DFT results

compound; space group; functional; mean atomic volume [Å³ per atom]; measured
CCr2V; Cmcm, #63; r2SCAN meta-GGA; 9.9; -
Hf7MnO16Sr; P1, #1; PBE0; 12.3; -
Mg2N3Nb; P21/c, #14; r2SCAN meta-GGA; 10.5; -
ordered Cd0.8Zn0.2Se; R3m, #160; r2SCAN meta-GGA; 27.6; -
Co3Fe8O16Zn; Cm, #8; r2SCAN+U; 10.6; -
Sn4GeTe4Se; R3m; r2SCAN+rVV10; 30.1; -
YMnSn2; C2/m; r2SCAN meta-GGA; 24.8; -
Ba4Zr3TiO12; P4/mmm; r2SCAN meta-GGA; 14.4; -
BFeTa; P-62m, #189; r2SCAN meta-GGA; 10.9; -
LaMo5O8; P21/c; HSE06 hybrid DFT; 11.4; -
BaMnO4; Pnma, #62; r2SCANh; 15.2; volume 15.10 Å³/atom (diffraction)
ScAuGe; P63mc; r2SCAN meta-GGA; 18.7; volume 18.34 Å³/atom (diffraction)
BeGeK2Te4; I-42m, #121; r2SCAN+rVV10; 30.2; -
BaCu; R-3m, #166; rev-vdW-DF2; 34.5; -
Co6MnTi5; Immm, #71; r2SCAN meta-GGA; 13.1; -
monoclinic NbTe2; C2/m, #12; r2SCAN+D4; 26.9; volume 26.20 Å³/atom (diffraction)